Calculated properties

| Crystal | Symmetry | System | Theory | Remark | Result | measured |
|---|---|---|---|---|---|---|
| GaTe | - | sheet, +2.4% biaxial strain in its plane | DFT (PBE) | - | electron effective mass 0.12 m_e | - |
| PbSnSe₃ | - | 2D sheet, +2.4% uniaxial strain in its plane, at right angles to a shortest lattice vector, other dimensions held | rev-vdW-DF2 | doubtful | work function 5.94 eV | - |
| trigonal Y₃GaN₄ | P3m1 | at 8 GPa | DFT-LDA | doubtful | calculated smallest direct gap 0.929 eV | - |
| trigonal TaSiC₂ | P3m1 | -3.6% uniaxial strain along [0001] | DFT (PBEsol) | - | mean transverse strain 1.088 % | - |
| Cu3Au-type MnNi₃ | - | -0.75% biaxial strain in the (001) plane | SevenNet-l3i5 (machine-learned potential) | - | energy relative to the unstrained cell 0.771 meV/atom; mean in-plane stress, positive in tension -1.483 GPa | - |
| monoclinic Mn₂NiCo | C2/m | at 7.5 GPa | DFT-LDA | - | density of states within about 0.2 eV of the Fermi level 1.481 states/eV per atom; mean Fermi velocity 2.665 10⁵ m/s | - |
| cubic W | Im3̄m | - | DFT (PBE) | - | volume 16.2 Å³/atom | volume = 15.85 Å³/atom (diffraction) |
| monoclinic Ni₄Sn₃Si | Pm | -1.5% biaxial strain in the (010) plane | rSCAN | - | calculated band gap 0.00 eV | - |
| CoNiAu2Sn4 | P2/m | +2% biaxial strain in the (100) plane | DFT (PBEsol) | - | density of states within about 0.2 eV of the Fermi level 0.501 states/eV per atom; energy relative to the unstrained cell 8.797 meV/atom; mean in-plane stress, positive in tension 3.695 GPa | - |
| rhombohedral Sc | R3̄m | +2% biaxial strain in the (0001) plane, other dimensions held | PET-MAD-S 1.6 (machine-learned potential) | - | energy relative to the unstrained cell 7.473 meV/atom; mean in-plane stress, positive in tension 2.308 GPa | - |
| orthorhombic Au₄CuIn₂Sn | Pmm2 | at 4 GPa | DFT (PBEsol) | - | volume 18.5 Å³/atom | - |
| β1-Ni₃Si | - | -1% biaxial strain in the (001) plane | WC | - | mean Fermi velocity 1.706 10⁵ m/s | - |
| marcasite-type RuAs₂ | Pnnm | - | WC | - | hole mass (harmonic mean over directions) 0.284 m_e | - |
| triclinic Na₃LiFe₄Se₈ | P1 | - | HSE06 hybrid DFT | - | magnetic moment 0.00 μB/atom | - |
| Sr2PdHgO4 | P4/mmm | - | SevenNet-0 (machine-learned potential) | - | volume 18.9 Å³/atom | - |
| hexagonal MoN | P6₃/mmc | +1% biaxial strain in the (0001) plane | PBE+rVV10L | - | density of states at the Fermi level 0.391 states/eV per atom; energy relative to the unstrained cell 4.370 meV/atom; mean in-plane stress, positive in tension 6.958 GPa | - |
| tetragonal AgAlTe₂ | I4̄2d | +1.6% biaxial strain in the (001) plane | r2SCAN meta-GGA | - | calculated smallest direct gap 1.497 eV | unstrained AgAlTe2 (I-42d): band gap = 2.27 eV |
| rhombohedral AgBiO₂ | R3̄m | - | MACE-MPA-0 (machine-learned potential) | doubtful: the cell is unstable against strain in DFT | elastic constant C11 150.0 GPa; elastic constant C12 109.3 GPa; elastic constant C13 73.40 GPa; elastic constant C33 97.50 GPa; elastic constant C44 -15.23 GPa | - |
| orthorhombic RbNiRhF₆ | Imma | - | PBE+U | - | lattice constant a 7.317 Å; lattice constant b 7.353 Å; lattice constant c 10.50 Å | - |
| Na2SbNbO6 | R-3 | - | SevenNet-l3i5+D3(BJ) (machine-learned potential) | - | volume 11.9 Å³/atom | - |
| Pd2GeSi | P21 | +2.4% biaxial strain in the (001) plane | DFT (PBEsol) | - | density of states within about 0.2 eV of the Fermi level 0.341 states/eV per atom; energy relative to the unstrained cell 7.157 meV/atom; mean in-plane stress, positive in tension 3.387 GPa | - |
| rhombohedral ZnGeN₂ | R3m | - | PBE0 | - | calculated smallest direct gap 1.026 eV | ZnGeN2 (Pna21): band gap = 3.4 eV (photoluminescence) |
| CuInSn2P4 | I-4 | +3.6% shear strain between [100] and [001] | mBJ | - | calculated smallest direct gap 0.677 eV | - |
| orthorhombic BaZrGe₂O₇ | Imma | - | LAK | doubtful: it includes the strain energy of another functional's geometry | formation energy -2.48 eV/atom | - |